[mBJ] AlNbO4 (aluminium niobate) (P-4m2), at 4 GPa (remark: doubtful): CBM effective mass = 0.93 m₀
[LDA] Al1 As2 B3 N2 (Pmm2), at 2 GPa: cell volume per atom = 12 Å³/atom
[r2SCAN] Nb1 O5 Ta1 (Pm): cell volume per atom = 14 Å³/atom
[AM05] Al2 Ga1 N4 Y1 (Cm): hole effective mass (harmonic mean over directions) = 1.737 m₀
[r2SCAN] rhodochrosite (MnCO3) (R-3c) (remark: not the ground state): cell volume per atom = 10 Å³/atom [experiment: volume 10.32 Å³/atom (diffraction)]
[PET-OMat-S (machine-learned potential)] TaNbCo6Al4 (Pmm2): heat of formation = -0.4 eV atom⁻¹
[PBEsol] As1 Ga1 In1 Sb1 (P3m1): density ρ = 5.562 g cm⁻³, avg. NN distance r_NN = 2.594 Å, lattice parameter a = 4.298 Å, c-axis lattice parameter = 14.23 Å, average distance from the As site to its 4 nearest neighbors = 2.595 Å
[r2SCAN] Al3 As1 P2 (Pmm2): CBM effective mass = 0.30 m₀
[PBE] YFe6Ga6 (Immm): net spin moment = 0.8 μ_B/atom [experiment: YFe6Ga6 (alloy, I4/mmm): saturation moment per atom 0.6615 μB (magnetization)]
[r2SCAN] Pb2ScNbO6 (PSN) (P4/mmm): density ρ = 7.982 g cm⁻³, avg. NN distance r_NN = 2.145 Å, lattice parameter a = 4.062 Å, c-axis lattice parameter = 8.171 Å, average distance from the Pb site to its 4 nearest neighbors = 2.719 Å
[r2SCAN] Cd2SbBr (R-3m): density ρ = 6.271 g cm⁻³, avg. NN distance r_NN = 2.982 Å, lattice parameter a = 4.346 Å, c-axis lattice parameter = 20.71 Å, average distance from the Cd site to its 6 nearest neighbors = 3.052 Å
[PET-OMAD-S (machine-learned potential)] Mo1 N2 Zr1 (P-3m1) (remark: without LO-TO splitting): highest optical phonon frequency at Γ = 841 cm^-1